Computed values

According to HSE12, Ba2SiTeSe3 (P21/m, monoclinic) has a calculated minimum direct band gap of 3.004 eV.

According to r²SCAN, MnCo3Fe2Ni2 (P-4m2, tetragonal) (remark: not the ground state; doubtful) has a formation energy of -0.07 eV atom⁻¹.

At the GGA-PBEsol level, Nb7Ni (Im-3m, cubic) shows a lowest ω_opt(Γ) (< 0 if imaginary) of 85.72 1/cm.

According to RPA@r2SCAN, TlInBiH (P3m1, trigonal) has a formation energy of 0.11 eV atom⁻¹.

According to r²SCAN, TiNiGe half-Heusler (+0.8% uniaxial strain parallel to [111]) has an average electron effective mass of 0.95 m_e.

According to PET-MAD-S 1.6+D3(BJ) (machine-learned potential), Sb2Si3S9 (P63/m, hexagonal) (ε_biax = +1% in the (0001) plane) has an elastic strain energy of 0.867 meV/atom and a mean in-plane stress σ∥ (positive = tensile) of 0.546 GPa.

At the rMS-RPBEl level, Ga2AlN2P (P3m1, trigonal) (under 10 GPa pressure) shows a calculated E_gap of 0.00 eV.

At the rMS-RPBEl level, FeRuPt4Ni4 (P4mm, tetragonal) shows a N(E) within ~0.2 eV of EF of 1.030 states/eV per atom, a DOS spin polarization near EF of -40.83 % and a largest local spin magnetic moment μ_spin of 3.017 Bohr magnetons.

According to HSE, Zr2Mn6B (Fm-3m, cubic) (parallel spins) has a N(E) within ~0.2 eV of EF of 0.216 states/eV per atom, a DOS spin polarization near EF of 36.72 % and a largest local spin magnetic moment μ_spin of 3.318 Bohr magnetons.

According to vdW-DF-cx, Fe4IrRhSi2 (P-4m2, tetragonal) (remark: doubtful: it includes the strain energy of another functional's geometry) has a formation energy of -0.37 eV atom⁻¹.

According to SevenNet-l3i5 (machine-learned potential), ordered Sn0.1875Ge0.75Si0.0625 (R3m, rhombohedral) has an elastic stiffness constant C44 of 19.96 GPa, a Voigt-Reuss-Hill Poisson ratio ν_VRH of 0.326, a Vickers hardness (empirical model) of 3.259 GPa, a longitudinal sound speed in the polycrystalline material of 4.042 km/s, a polycrystalline transverse sound velocity of 2.055 km/s and a ΘD (elastic) of 232.9 K.

At the rVV10 level, C10H10Cl4N2Zn (P21/c, monoclinic) shows an average electron effective mass of 4.02 m_e.

According to GGA-PBEsol, Zr2W2N3 (C2/m) (+0.8% uniaxial strain along [100]) has a V/N of 12.2 Å3/atom.

At the HSE level, MgCo2B2 (I4/mmm, tetragonal) shows a V/N of 9.5 Å3/atom.

In experiments on unstrained MgTe (P63mc), the volume is 32.42 Å³/atom (diffraction). At the GGA-PBEsol level, B8 magnesium telluride (+2% uniaxial strain parallel to [11-20]) shows a V/N of 26.0 Å3/atom.

At the GGA-PBEsol level, K4ZnAsP (R3m, rhombohedral) shows a V/N of 34.3 Å3/atom.

At the LDA level, RbBe4As3 (P4/mmm, tetragonal) shows a Voigt–Reuss–Hill shear modulus of 36.88 GPa, a polycrystalline Young's modulus (Hill) of 89.90 GPa, an elastic stiffness constant C11 of 146.8 GPa, an elastic stiffness constant C12 of 8.35 GPa and an elastic stiffness constant C13 of 25.29 GPa.

At the GGA-PBEsol level, Y3FeAl5 (P-62m, hexagonal) (remark: not the ground state) shows a polycrystalline Young's modulus (Hill) of 138.7 GPa, an elastic stiffness constant C11 of 140.2 GPa, an elastic stiffness constant C12 of 41.16 GPa, an elastic stiffness constant C13 of 63.08 GPa, an elastic stiffness constant C33 of 142.6 GPa and an elastic stiffness constant C44 of 81.60 GPa.

Experiment gives WAlO4 (C2/m) a volume of 9.78 Å³/atom (diffraction). At the PET-MAD-S 1.6 (machine-learned potential) level, WAlO4 (P21/c, monoclinic) shows a V/N of 10.1 Å3/atom.

According to rev-vdW-DF2, CoI3 (C2/m, monoclinic) (+1.6% uniaxial strain parallel to [010]) (remark: doubtful) has a hole eff. mass (directional harmonic avg.) of 1.501 m_e.

At the evGW0@r2SCAN level, Mg8TiSi3Se16 (Pm, monoclinic) shows a calculated E_gap of 3.60 eV.

According to HSE, niobium disulfide (NbS2) (I41/a, tetragonal) has a calculated minimum direct band gap of 0.826 eV.

At the GGA-PBEsol level, BaAl2ZrO6 (R32, rhombohedral) shows a V/N of 10.8 Å3/atom.

According to HSE06+BSE, Mg6SnO8 (Fm-3m, cubic) (ε_biax = -0.75% in the (001) plane) has a refractive index n at 589 nm with electron-hole interaction of 1.836.

At the GGA-PBEsol level, CrCu2ZnN (P4/mmm, tetragonal) shows a compression modulus of 162 GPa.

At the SCAN level, silver aluminum sulfide (AgAlS2) (R3m, rhombohedral) shows an average electron effective mass of 0.21 m_e.

At the PET-OMat-S (machine-learned potential) level, NbPt3 (Pm-3m, cubic) (keeping the NbIr3 lattice) shows a longitudinal sound speed in the polycrystalline material of 4.814 km/s, a polycrystalline transverse sound velocity of 2.260 km/s and a ΘD (elastic) of 306.0 K.

According to r2SCAN+D3(BJ), C14H18Ag2Cl4N2 (C2/m, monoclinic) (remark: doubtful) has a hole eff. mass (directional harmonic avg.) of 2.892 m_e.

According to GGA-PBEsol, Ca2Ti2O5 (Pmmm) (remark: doubtful: it relaxed to a cell whose proportions differ from the given one's by over 8%) has a N(E) within ~0.2 eV of EF of 0.330 states/eV per atom.

According to r²SCAN, Hg2BiSbO6 (R-3, rhombohedral) has a strong-absorption onset (α = 10 μm⁻¹) of 2.351 eV, a reflectance R at λ = 589 nm of 23.70 %, an optical constant n at 589 nm of 2.897, an optical constant n at 193 nm of 2.127 and an Im(ñ) at 193 nm of 1.129.

At the rev-vdW-DF2 level, CO2 (Pa-3) (at 1 GPa) shows a calculated E_gap of 6.72 eV.

At the HSE level, ordered BaSn0.75Ge2.25 (Cm, monoclinic) shows a V/N of 26.4 Å3/atom.